Computed values

Q: What does HSE06 hybrid DFT give for CuZn2AlS4 (No. 82)?
A: The calculated bandgap is 2.98 eV.

Task: estimate the HSE06 hybrid DFT result for Cs3Tl(TeO3)2 (No. 156).
Answer: calculated bandgap 3.32 eV

Task: estimate the PBE0 result for ordered Hf1.25Ti0.75GeO6 (No. 5).
Answer: calculated bandgap 5.28 eV

Q: What does GW (G0W0@r2SCAN) give for Y(CO3)F (No. 190)?
A: The calculated bandgap is 8.11 eV.

Task: estimate the optB86b-vdW result for orthorhombic PdS2 (Pbca).
Answer: calculated bandgap 0.00 eV
In experiments on PdS2 (Pbca), the band gap is 0.7 eV.

Task: estimate the HSE06 hybrid DFT result for Cs2HgS (No. 160).
Answer: calculated bandgap 2.33 eV

Q: What does r2SCAN+D4 give for Ga4GeSiS4 (R3m)?
A: The calculated bandgap is 0.94 eV.

Q: What does r2SCAN meta-GGA give for PbBr2 (No. 141)?
A: The calculated bandgap is 2.78 eV.
When PbBr2 (Pnma) is measured, the optical gap is 3.93 eV (8 K, two-photon excitation spectroscopy).